First-principles data

According to MACE-MPA-0 (machine-learned potential), AuF6V (space group R-3) has a volume of 16.4 Å³ per atom.
At the PBEsol level, AgAlCd2Se4 (space group P1) (P1 ordering, 58% unlike pairs) shows a volume of 26.1 Å³ per atom.
At the PBEsol level, IrRhSi2 (space group P2_1/m) (ε_biax = -0.5% in the (010) plane) shows a volume of 13.8 Å³ per atom.
According to r²SCAN, AuCu3 (space group Pmm2) has a volume of 13.2 Å³ per atom. Measurements on AuCu3 (Pm-3m) find a volume of 13.08 Å³/atom (diffraction).
At the PBEsol level, In3O (space group P6_322) shows a volume of 20.5 Å³ per atom.
According to PET-OMat-S (machine-learned potential), CoNb (space group Pm-3m) has a volume of 14.8 Å³ per atom.
At the PBEsol level, MgPbSSe (space group R3m) shows a volume of 22.9 Å³ per atom.
At the r²SCAN level, AsKSn (space group P6_3mc) (ε_biax = -2% in the (10-10) plane) shows a volume of 30.8 Å³ per atom. In the lab, unstrained AsKSn (P63mc) shows a volume of 31.21 Å³/atom (diffraction).
At the MS1 level, F6K2LaNa (space group P4/mbm) shows a volume of 18.6 Å³ per atom.
At the MACE-MPA-0 (machine-learned potential) level, Ca3Sb2P (space group P-62m) shows a volume of 29.8 Å³ per atom.
According to PET-MAD-S 1.6 (machine-learned potential), As2Ba3OZn (space group P4/mmm) (under 2 GPa) has a volume of 31.4 Å³ per atom.
According to GFN1-xTB (tight binding), ZrS (space group P4/nmm) has a volume of 20.1 Å³ per atom. As measured, ZrS (P4/nmm) has a volume of 19.88 Å³/atom (diffraction).
According to r²SCAN, Au2AgZn (space group P4/mmm) has a volume of 16.5 Å³ per atom.
According to PBEsol, Cu2Se4SnSr (space group I-42m) (under 4 GPa) has a volume of 22.1 Å³ per atom.
At the HSE06 level, CGaV2 (space group P6_3/mmc) shows a volume of 11.6 Å³ per atom.
At the PET-OMAD-S (machine-learned potential) level, Ag3CuSe2 (space group R-3m) shows a volume of 27.0 Å³ per atom.